Calculated properties

Q: What does DFT (r2SCAN) give for AlGaGeO5 (Cc)?
A: The hole effective mass in the heaviest direction is 5.02 m0, the energy separation between the highest and second-highest valence bands at the VBM k-point is 0.27 eV, the smallest splitting between the lowest and next conduction bands near the conduction band minimum is 2.61 eV and the minimum VB1–VB2 splitting over states near the VBM is 0.00 eV.

Task: estimate the phonons alone in PBEsol, at 300 K result for TaH (tantalum monohydride) (P3121).
Answer: 300 K mean free path of conduction electrons 11.2 nm

Task: estimate the DFT (r2SCAN) result for RbSe (P-62m).
Answer: optical dielectric constant 3.29

Q: What does r2SCAN+rVV10 give for Ba2Ge2Mg (P4/mbm)?
A: The ΔHf is -0.50 eV/atom.

Task: estimate the DFT (PBEsol) result for OsRe2Si2 (I4/mmm).
Answer: total magnetic moment per atom 0.00 Bohr magnetons per atom

Task: estimate the a Pourbaix diagram (r2SCAN, with tabulated energies of ions and oxides) result for Bi2Li3Pd2 (R3m) (pH: 7).
Answer: Gibbs free energy relative to the stable Pourbaix phases at 1.23 V and pH 7 2.36 eV/atom, atomic fraction lost to dissolution or gas evolution at pH 7 and 1.23 V (excluding O and H) 43 % and volume of O-bearing solid corrosion products normalized to the volume of material consumed (pH 7, 1.23 V) 1.0

Q: What does DFT (r2SCAN) give for ordered Mg0.4Hg0.4Zn0.2Pd (P4/mmm)?
A: The D_calc is 10.85 g/cm^3, the E_hull (compound itself excluded from the hull) is 43 meV per atom, the energy of cohesion is 3.13 eV/atom and the DOS(EF) is 0.39 per eV per atom.

Task: estimate the anisotropic Eliashberg theory in PBEsol result for As2KPt2Y (P63/mmc).
Answer: anisotropic Eliashberg Tc 6.1 K